Computed values

Ca3SnSe4 (space group P4/mmm, #123), external pressure of 0.5 GPa by r2SCAN+D3(BJ) => volume 25.9 Å³/atom
scandium sesquitelluride (space group C2/c, #15), external pressure of 4 GPa by DFT-PBEsol => volume 26.4 Å³/atom [experiment: Sc2Te3 (Fddd) at ambient pressure: volume = 29.41 Å³/atom (298 K, diffraction)]
MnCo4Al2In (space group Pmmm, #47) by DFT (LDA) => computed band gap 0.00 eV
BeZn5S4Se2 (space group P3m1, #156) by optB86b-vdW => electron effective mass 0.17 m_e
Mg7Ga (space group Fm-3m, #225) by DFT-HSE06 (remark: doubtful: differences from other cells or methods may come from unequal k-meshes, smearings or other settings) => density of states within about 0.2 eV of the Fermi level 0.359 states/eV per atom
Au4S4I3Br (space group P1, #1) by HSE06+D3(BJ) => shear modulus (Hill average) 16.61 GPa, Young's modulus (Hill average) 41.77 GPa, highest zone-centre vibration of the computed cell 458.3 cm⁻¹, energy of mixing from AuSBr and AuSI in the P-1 structure 0.691 meV/atom, Poisson's ratio (Hill average) 0.257, longitudinal speed of sound in a polycrystal 2.632 km/s
InAl5P4As2 (space group P3m1) by PET-MAD-S 1.6 (machine-learned potential) (remark: without LO-TO splitting) => highest zone-center phonon 465 cm-1
Cd3S2Se (space group Cmc2_1, #36) by DFT-r2SCAN => volume 26.5 Å³/atom
GaAl6As7 (space group R3m) by DFT-PBEsol (remark: doubtful) => static dielectric constant 12.1
La3C2 (space group P-3m1, #164) by MACE-MPA-0 (machine-learned potential) => formation energy -0.10 eV/atom
Te2O2I7Br (space group P1, #1) by r2SCAN+rVV10 => formation energy -0.49 eV/atom
TiIn3 (space group I4/mmm) by DFT-HSE06 => lowest optical phonon at the zone centre (negative if imaginary) 81.13 cm⁻¹
normal spinel magnesium aluminium oxide by HSEsol => computed band gap 7.10 eV
MgCdSnS3 (space group P3m1, #156), +1% (11-20) biaxial strain by DFT-r2SCAN (remark: without LO-TO splitting) => highest zone-center phonon 294 cm-1
MgHg3ZnTe5 (space group R3m, #160), uniaxial strain ε = -2.4% along [11-20] by MACE-MPA-0 (machine-learned potential) => volume 34.8 Å³/atom
CsIrSe2 (space group P6_3/mmc, #194), keeping the CsIrS2 lattice by SOGGA11 (remark: doubtful) => mean electronic relative permittivity 10.77, long-wavelength refractive index (mean over directions) 3.282
LaPdSi (space group P-6m2, #187) by HISS+SOC => density of states within about 0.2 eV of the Fermi level 0.519 states/eV per atom, mean Fermi velocity 5.413 10⁵ m/s, shear modulus (Hill average) 26.41 GPa, Young's modulus (Hill average) 72.70 GPa, elastic constant C11 152.0 GPa, elastic constant C12 98.70 GPa
In5Ga2P7 (space group I-4m2, #119), keeping the In5Ga2As7 lattice by DFT-r2SCAN => mean distance to the nearest neighbour 2.574 Å, mean distance from the P site to its 4 nearest neighbours 2.593 Å
In3GaSe2S2 (space group R3m, #160), uniaxial strain ε = +3% along [11-20] by rVV10 => energy relative to the unstrained cell 4.278 meV/atom, uniaxial stress, positive in tension 1.616 GPa
Cd3SbClI2 (space group Pm, #6) by DFT-HSE06 => computed band gap 1.35 eV
CuHfN2 (space group P3m1, #156) by SevenNet-0 (machine-learned potential) => formation energy -0.71 eV/atom
LaY5Al4 (space group P4/mmm, #123) by DFT-r2SCAN => volume 25.9 Å³/atom
SnGeSiO6 (space group P312, #149), -4.5% biaxial strain in (0001), no Poisson relaxation by DFT-r2SCAN => lowest optical phonon at the zone centre (negative if imaginary) 222.6 cm⁻¹, mean electronic relative permittivity 3.581, long-wavelength refractive index (mean over directions) 1.892, birefringence (extraordinary less ordinary index) -0.006
Mn3HgS2Se2 (space group R3m, #160) by DFT-PBEsol (remark: not the ground state) => lowest optical phonon at the zone centre (negative if imaginary) 23.44 cm⁻¹